Calculations on Ti8Re2Os7Si2 (I4/mmm) with DFT (r2SCAN) yield a volume of 14.4 Å^3/atom.
Calculations on Be7AlAsTe7 (Pmm2) with r²SCAN+rVV10 yield a volume of 22.5 Å^3/atom.
With DFT (r2SCAN), we obtain for orthorhombic CaHfO3 (Pnma) a volume of 12.7 Å^3/atom.
Calculations on titanium nitride fluoride (Pmmn) with rev-vdW-DF2 yield a volume of 11.7 Å^3/atom.
Calculations on Sn8TeS7 (R3) with r²SCAN+rVV10 yield a volume of 26.7 Å^3/atom.
With r²SCAN+rVV10, we obtain for silver aluminum telluride (Ibam) (spin-restricted) a volume of 29.1 Å^3/atom. As measured, AgAlTe2 (I-42d) has a volume of 29.31 Å³/atom (diffraction).
Calculations on chalcopyrite Ga2AsP with DFT (r2SCAN) yield a volume of 21.4 Å^3/atom.
Calculations on zinc manganese fluoride (ZnMnF6) (R-3) with r²SCAN+rVV10 yield a volume of 11.2 Å^3/atom.
Calculations on Ca2CdZnAs2S (R3m) with r²SCAN+rVV10 yield a volume of 22.5 Å^3/atom.
Calculations on calcium bismuth telluride (Ca9Bi2Te6) (Cmc2_1) with r²SCAN+rVV10 yield a volume of 33.2 Å^3/atom.
With r²SCAN+rVV10, we obtain for Ba2Ge2BN (Ama2) a volume of 24.7 Å^3/atom.
Calculations on platinum titanium oxide (PtTi2O6) (P-31m) with DFT (r2SCAN) yield a volume of 10.3 Å^3/atom.